Calculated properties

Crystal & Symmetry & Functional & P-wave velocity [km s⁻¹] & Shear sound velocity [km s⁻¹] & Θ$_D$ [K] & lab value \\
\hline
V2CAs & P63/mmc & revTPSS & 7.55 & 4.34 & 627 & Debye temperature 444 K (211 MAX phase, calorimetric) \\
Ca3Al2Si3O12 & Ia-3d & PBE+D3 & 9.09 & 5.33 & 804 & longitudinal speed of sound 9.331 km/s (295 K, Voigt-Reuss-Hill average of measured elastic constants), transverse speed of sound 5.43 km/s (grossular (garnet)), Debye temperature 819 K (298 K, from elastic constants) \\
PbTaSe2 & P-6m2 & SCAN & 3.25 & 1.63 & 172 & Debye temperature 161 K (from the low-temperature heat capacity, on a single crystal) \\
FeGa$_3$ & P4$_2$/mnm, tetragonal & rVV10 & 5.17 & 3.04 & 391 & Debye temperature 382 K (single crystal, calorimetric, T^3 term of heat capacity below 3 K) \\
SmCrO$_3$ & Pnma, orthorhombic & r2SCAN+D3 & 6.78 & 3.71 & 549 & - \\
Gd$_3$Ga$_5$O$_{12}$ & Ia$\bar{3}$d, cubic & DFT (PBE) & 6.06 & 3.34 & 480 & longitudinal speed of sound 6.4 km/s (garnet, single crystal, 293 K, Hill average of single-crystal constants, adiabatic, ultrasonic pulse), transverse speed of sound 3.529 km/s (garnet, single crystal, 298 K, Hill average of single-crystal constants, adiabatic, ultrasonic pulse), Debye temperature 515 K (garnet, from elastic constants) \\
PbF$_2$ & Fm$\bar{3}$m, cubic & r2SCAN meta-GGA & 3.75 & 1.77 & 230 & longitudinal speed of sound 3.407 km/s (fluorite, single crystal, 298 K, Hill average of single-crystal constants, resonance), transverse speed of sound 1.7 km/s (fluorite, single crystal, 298 K, Hill average of single-crystal constants, resonance), Debye temperature 218.8 K (fluorite, single crystal, 298 K, from elastic constants, from Hill average velocities, resonance) \\
Co$_2$SiO$_4$ & Pnma, orthorhombic & DFT (PBEsol) & 6.64 & 3.29 & 508 & longitudinal speed of sound 7.004 km/s (olivine, single crystal, 298 K, Hill average of single-crystal constants, resonance), transverse speed of sound 3.63 km/s (olivine, 298 K, Hill average from measured single-crystal elastic constants, resonance), Debye temperature 551 K (300 K, from elastic constants) \\
A15 V$_3$Ir & - & DFT (PBEsol) & 6.34 & 3.48 & 487 & Debye temperature 445 K (calorimetric, specific heat) \\
RbOs2O6 & Fd-3m & optB88-vdW & 5.87 & 3.42 & 460 & Debye temperature 230 K (beta-pyrochlore, powder, 1 K, calorimetric, specific heat) \\
Tl & P63/mmc & BLYP & 1.53 & 0.586 & 57.5 & longitudinal speed of sound 1630 m/s, or 1.63 km/s (293 K), transverse speed of sound 480 m/s, Debye temperature 78.5 K (compiled low-temperature limit) \\
rock-salt NaBr & Fm$\bar{3}$m, cubic & BEEF-vdW & 3.38 & 1.98 & 215 & longitudinal speed of sound 3.33 km/s (rock salt, 300 K, Hill average of single-crystal elastic constants, ultrasonic pulse), transverse speed of sound 1.912 km/s (NaCl structure, polycrystal, derived from elastic constants and density, VRH average), Debye temperature 225 K (rocksalt, calorimetric, low-temperature limit) \\
rhombohedral S & R-3 & MS2 & 1.92 & 1.17 & 115 & S (Fddd): Debye temperature 174 K (calorimetric, from T-cubed law below 20 K) \\
Nb$_3$Au & Pm$\bar{3}$n, cubic & RPBE & 4.83 & 2.34 & 290 & Debye temperature 280 K (A15, calorimetric) \\
YNiGe3 & Cmmm & revPBE+D3 & 5.33 & 3.14 & 398 & Debye temperature 236 K (from the heat capacity, on a single crystal) \\
ZrSiS & P4/nmm, tetragonal & optB86b-vdW & 7.25 & 4.36 & 557 & - \\
zinc-blende InP & - & optB88-vdW & 4.67 & 2.56 & 283 & longitudinal speed of sound 5.13 km/s, transverse speed of sound 3.1 km/s (zincblende, 300 K), Debye temperature 321 K (zincblende, 0 K) \\
CeTe3 & Cmcm & vdW-DF3-opt2 & 3.24 & 1.81 & 185 & - \\
YAG (Y3Al5O12) & Ia-3d & revPBE & 8.18 & 4.76 & 701 & longitudinal speed of sound 8.6 km/s (garnet, single crystal), transverse speed of sound 4.94 km/s (garnet, 298 K, zero-pressure intercept of fit to high-pressure data, sideband fluorescence), Debye temperature 754 K (cubic, single crystal) \\
Fe2P-type Pd$_2$Si & - & optB86b-vdW & 5.24 & 2.36 & 319 & Debye temperature 337 K (calorimetric, low-temperature specific heat) \\
body-centered tetragonal In & - & rVV10 & 2.36 & 0.611 & 64.5 & longitudinal speed of sound 2.56 km/s (polycrystal, 293 K), transverse speed of sound 710 m/s (A6 (tetragonal)), Debye temperature 109 K (0 K, calorimetric) \\
fcc Ir & Fm$\bar{3}$m, cubic & rVV10 & 5.28 & 3.10 & 413 & longitudinal speed of sound 5380 m/s (fcc, 293 K), transverse speed of sound 3042 m/s (polycrystal, 293 K), Debye temperature 425 K (fcc, 0 K) \\
Cr & Im-3m & BEEF-vdW & 6.70 & 4.17 & 591 & longitudinal speed of sound 6850 m/s (A2 (bcc), 323 K), transverse speed of sound 4.005 km/s (polycrystal, 293 K), Debye temperature 630 K (calorimetric, low-temperature limit) \\
CrP$_4$ & C2/c, monoclinic & vdW-DF3-opt2 & 8.26 & 5.13 & 676 & - \\
NaAlGe & P4/nmm & BLYP & 4.23 & 2.34 & 272 & - \\
NdAlGe & I41md & optB88-vdW & 4.93 & 2.93 & 341 & - \\
zinc-blende CdS & F-43m & PBE+D3 & 4.09 & 1.83 & 206 & CdS (P63mc): longitudinal speed of sound 4.47 km/s, Debye temperature 219 K; CdS (hexagonal, class 6mm, P63mc): transverse speed of sound 1800 m/s (piezoelectrically stiffened shear mode v4D) \\
C15 ZrZn$_2$ & - & optB88-vdW & 5.00 & 2.79 & 361 & Debye temperature 340 K (single crystal, calorimetric, T^3 term of the specific heat below 7 K) \\
TiRh$_3$ & Pm$\bar{3}$m, cubic & rev-vdW-DF2 & 6.34 & 3.58 & 487 & Debye temperature 526 K (calorimetric) \\
hexagonal Sc$_3$In & P6$_3$/mmc, hexagonal & SCAN & 5.25 & 3.06 & 356 & Debye temperature 343 K (from elastic constants, sound velocity) \\
W & Im-3m & r2SCAN+rVV10 & 5.33 & 2.93 & 388 & longitudinal speed of sound 5.22 km/s (polycrystal, 295 K), transverse speed of sound 2.88 km/s, Debye temperature 310 K (bcc, 298 K) \\
LaTe3 & Cmcm & r2SCAN+D3 & 3.30 & 1.88 & 186 & Debye temperature 180 K (from the low-temperature heat capacity, on a single crystal) \\